Computed values

With GGA-PBEsol, we obtain for ZnAuCsSe2 (Cmme) a volume of 28.0 Å³ per atom.
With GGA-PBEsol, we obtain for AgKCsSb (P2_1/m) ((001) plane strained biaxially by -3.6%, remaining dimensions unchanged) a lowest optical phonon at the zone centre (negative if imaginary) of 48.67 cm⁻¹.
With MACE-MPA-0 (machine-learned potential), we obtain for TiMoZr2Si4 (Pm) a shear modulus (Hill average) of 91.36 GPa, a Young's modulus (Hill average) of 229.0 GPa, a Poisson's ratio (Hill average) of 0.253, a longitudinal speed of sound in a polycrystal of 6.985 km/s, a transverse speed of sound in a polycrystal of 4.014 km/s and an elastic Debye temperature of 526.1 K.
Calculations on InVZr2 (P4/mmm) with GGA-PBEsol yield an elastic constant C13 of 100.5 GPa, an elastic constant C33 of 120.9 GPa, an elastic constant C44 of 50.50 GPa, a Drude plasma energy (mean over directions) of 3.696 eV, a Drude plasma energy (in the basal plane) of 4.285 eV and a Drude plasma energy (along c) of 2.064 eV.
Calculations on CuC4N3 (Ima2) with rVV10 yield a bulk modulus of 37 GPa.
Calculations on TiRu (R-3m) with HSE06 yield a calculated band gap of 0.00 eV. When TiRu (B2, Pm-3m) is measured, the band gap is 0 eV (a metal, no gap).
With WC, we obtain for lithia (P4_2/mnm) (under biaxial strain of +2% in the (001) plane) a volume of 9.7 Å³ per atom. Measurements on unstrained Li2O (Fm-3m) find a volume of 8.19 Å³/atom (diffraction).
With r²SCAN, we obtain for NbMoCuAl5 (Pmm2) a density of states within about 0.2 eV of the Fermi level of 0.302 states/eV per atom.
With HSE06, we obtain for SrThRbCsS4 (P2/m) a calculated smallest direct gap of 3.201 eV.
Calculations on HfTiGe2 (R-3m) with r²SCAN yield a resistivity at 300 K of 29.8 μΩ cm.
With HSE06+D3(BJ), we obtain for ScLu3C2Cl4 (Pm) a mean electron mass of 0.53 electron masses.
With HISS, we obtain for BaCu2InS4 (I222) a volume of 22.2 Å³ per atom.
Calculations on Zn7S4TeSe2 (Cm) with GGA-PBEsol yield a lowest optical phonon at the zone centre (negative if imaginary) of 41.02 cm⁻¹.
With SevenNet-l3i5 (machine-learned potential), we obtain for SnCuYSe3 (Ama2) an energy of formation of -0.96 eV per atom.
Calculations on ordered AgIn0.5Ga0.5 (P4/mmm) with LDA yield an energy of formation of 0.02 eV per atom.
Calculations on trigonal barium disilicide (applied [0001]–[1-100] shear of +1.8%) with PET-MAD-S 1.6 (machine-learned potential) yield an energy relative to the unstrained cell of 1.474 meV/atom and a shear stress of 0.924 GPa.
Calculations on Pb2Sn2S3Se (Cm) with GGA-PBEsol yield an elastic Debye temperature of 240.5 K.
With PET-OMAD-S (machine-learned potential), we obtain for Ga3InPSb3 (P3m1) a lowest optical phonon at the zone centre (negative if imaginary) of 28.89 cm⁻¹.
With PBEsol+D3(BJ), we obtain for ordered Sn0.5Ge0.4Si0.1 (R3m) a calculated band gap of 0.00 eV.
Calculations on Ga2NSb (Pmc2_1) (at a pressure of 4 GPa) with GGA-PBEsol yield a lowest optical phonon at the zone centre (negative if imaginary) of 26.93 cm⁻¹.
With LDA, we obtain for PbSnSi2CGe3 (Cm) a density of states within about 0.4 eV of the Fermi level of 0.149 states/eV per atom.
Calculations on CaSrNBr (P2/m) with GGA-PBEsol yield a volume of 22.1 Å³ per atom.
With HSE06, we obtain for Zr4AlC2Sb (P-6m2) an energy of formation of -0.87 eV per atom.
With HISS, we obtain for Hg2Zn2SeTe3 (P3m1) (under biaxial strain of -1.6% in the (10-10) plane) a volume of 29.6 Å³ per atom.
Calculations on CoPt2NiSi2 (R3m) (+1.5% biaxial strain in the (0001) plane, other dimensions held) with GGA-PBEsol yield a lowest optical phonon at the zone centre (negative if imaginary) of 99.50 cm⁻¹.
Calculations on Ga2ZnAu2 (P-3m1) with HSE06 yield a lowest optical phonon at the zone centre (negative if imaginary) of 49.00 cm⁻¹.
With MACE-MPA-0 (machine-learned potential), we obtain for ordered Cd0.25Mg0.75O (P-4m2) an energy of formation of -2.33 eV per atom.
Calculations on VTaZnO6 (P1) with GGA-PBEsol yield a calculated band gap of 2.57 eV.
With PBEsol on HSE06 bands with spin–orbit coupling, we obtain for AlBN2 (R3m) (at 6 GPa) an electron mobility at 300 K (mean over directions) of 302.4 cm²/(V s), an electron mobility at 300 K (in the basal plane) of 249.3 cm²/(V s), an electron mobility at 300 K (along c) of 408.6 cm²/(V s), a hole mobility at 300 K (mean over directions) of 44.52 cm²/(V s), a hole mobility at 300 K (in the basal plane) of 60.52 cm²/(V s) and a hole mobility at 300 K (along c) of 12.53 cm²/(V s).
Calculations on BaSr2CaSe4 (Cmmm) (-0.75% biaxial strain in the (010) plane) with mTASK yield a calculated band gap of 3.91 eV.
With AM05, we obtain for BaSe2 (I4/mmm) (remark: doubtful: it relaxed to a cell whose proportions differ from the given one's by over 8%) a mean electron mass of 0.61 electron masses.
Calculations on VNbSc2O7 (Cm) with LAK (remark: doubtful: it includes the strain energy of another functional's geometry) yield an energy of mixing from Sc2V2O7 and Sc2Nb2O7 in the C2/m structure of -65.33 meV/atom.